Crystal	Space group	Case	Functional	Remark	Result	observed
elpasolite (K2NaAlF6)	-	+2% (111) biaxial strain, out-of-plane dimension fixed	r2SCAN	doubtful	hole mass (harmonic mean over directions) 3.948 m_e	-
PdTeSe	P3m1	-1.5% isotropic strain within the (0001) plane	PBE	-	density of states within about 0.2 eV of the Fermi level 0.460 states/eV per atom	-
La3LuO6	Pm	-	PBE	-	volume 16.0 Å³/atom	-
ordered Ta0.75Nb0.25Co2	R3m	(11-20)-layered antiferromagnetic order	PBEsol	-	density of states within about 0.4 eV of the Fermi level 1.432 states/eV per atom; largest spin moment on one atom 0.000 μB; energy relative to the ferromagnetic start 1.15 meV per Co atom	-
SrCd2Sb2	P-3m1	-	PET-OMat-S (machine-learned potential)	-	volume 31.5 Å³/atom	volume 30.04 Å³/atom (diffraction)
RuCo2NiSi8	C2/m	+0.5% isotropic strain within the (010) plane	SevenNet-0 (machine-learned potential)	-	volume 13.6 Å³/atom	-
ordered W0.75Mo0.25S2	P-6m2	+1.2% isotropic strain within the (0001) plane	PBE+D3(BJ)	-	strain normal to the (0001) plane -0.394 %	-
InAlB2N4	Pm	+2% isotropic strain within the (010) plane	PET-OMat-S (machine-learned potential)	-	energy relative to the unstrained cell 10.66 meV/atom; mean in-plane stress, positive in tension 7.841 GPa	-
ordered Mg0.6Zn0.4O	C2/m	-	PBE	-	computed smallest direct gap 2.814 eV	-
ZrS2	P21/c	+1.5% uniaxial strain parallel to [001]	PBEsol	-	lattice constant a 6.048 Å; lattice constant b 6.306 Å; lattice constant c 6.394 Å; density 4.291 g/cm³; mean distance to the nearest neighbour 2.517 Å; shortest distance from Zr to its first shell of neighbours 2.467 Å	unstrained ZrS2 (phase not stated): density 3.87 g/cm³ (hexagonal)
Cs2LiCoF6	R-3m	-1% biaxial strain in the (0001) plane	HSE06	doubtful: the run may have ended in a false, metastable or unconverged electronic or spin state	largest spin moment on one atom 3.204 μB	-
Ga6AsN5	P31m	-	SevenNet-0 (machine-learned potential)	-	elastic constant C44 43.03 GPa	-
ordered Cs0.5Rb0.5Cl4	Pc	-1.5% isotropic strain within the (100) plane	PBE	doubtful	lattice constant a 9.577 Å; lattice constant c 10.18 Å; longest distance from Cs to its first shell of neighbours 4.334 Å; strain normal to the (100) plane 2.277 %	-
Hf2Fe4SnC	P4/mmm	-	PET-OMat-S (machine-learned potential)	-	volume 13.1 Å³/atom	-
ordered Cd0.2Zn0.8S	R3m	+1.5% uniaxial strain parallel to [0001]	PBEsol	-	lattice constant a 3.826 Å; lattice constant c 48.31 Å; density 4.345 g/cm³; mean distance to the nearest neighbour 2.348 Å; shortest distance from Cd to its first shell of neighbours 2.475 Å; longest distance from Cd to its first shell of neighbours 2.523 Å	-
ordered In0.75Al0.25P	P-4m2	at the lattice parameters of Ga3AlP4	PBEsol	-	lowest optical phonon at the zone centre (negative if imaginary) -25.41 cm⁻¹; mean electronic relative permittivity 9.579; long-wavelength refractive index (mean over directions) 3.095	-
ordered Si0.5Ge0.5	Pm	+1% isotropic strain within the (001) plane	Tersoff (force field)	-	energy relative to the unstrained cell 2.582 meV/atom; mean in-plane stress, positive in tension 1.928 GPa	-
CsCuMoS4	F-43m	-	r2SCAN	-	computed band gap 1.68 eV	-
Ge3Pb2C3	P3m1	-	PBEsol	doubtful: it includes the strain energy of another functional's geometry	energy of formation 0.47 eV/atom	-
MoNbSe2Te2	P3m1	-	LAK	-	computed band gap 0.00 eV	-
Lu2Bi2AsCl	P3m1	-	LDA	doubtful: it includes the strain energy of another functional's geometry	energy of formation -0.66 eV/atom	-
ScMo2Cr	P2/m	+2% (100) biaxial strain, out-of-plane dimension fixed	MACE-MPA-0 (machine-learned potential)	-	energy relative to the unstrained cell 13.53 meV/atom; mean in-plane stress, positive in tension 6.427 GPa	-
MnPtNi6	Fm-3m	+2.25% uniaxial strain parallel to [001]	WC	-	density of states within about 0.2 eV of the Fermi level 1.216 states/eV per atom; largest spin moment on one atom 3.368 μB	-
InGaAlP3	P3m1	-	PBE	-	energy of formation -0.40 eV/atom	-
TaNbB2	Amm2	-	PBEsol	-	density of states within about 0.2 eV of the Fermi level 0.225 states/eV per atom	-
A7 Sb	-	+3.6% (0001) biaxial strain, out-of-plane dimension fixed	PBE	-	lowest optical phonon at the zone centre (negative if imaginary) 89.28 cm⁻¹	-
Sr3MgO4	P4/mmm	-	PBEsol	-	shear modulus (Hill average) 61.14 GPa; Young's modulus (Hill average) 151.2 GPa; elastic constant C11 175.8 GPa; elastic constant C12 61.96 GPa; elastic constant C13 50.33 GPa	-
Ba2BiTaO6	R-3	-2% biaxial strain in the (0001) plane	PBE	-	hole mass (harmonic mean over directions) 0.404 m_e; mean in-plane stress, positive in tension -4.238 GPa	-
RhCo	P-6m2	-	PBE	-	lowest optical phonon at the zone centre (negative if imaginary) 150.4 cm⁻¹	-
Na3NbO8	I-42m	-1% biaxial strain in the (001) plane	PBE	-	energy relative to the unstrained cell 1.149 meV/atom; mean in-plane stress, positive in tension -1.276 GPa	-
FeRu	Fd-3m	-	LDA	not the ground state	net moment 0.00 μB/atom	-
TiSiN2O	P21	-	PBE+U	doubtful	mean electron mass 4.41 m_e	-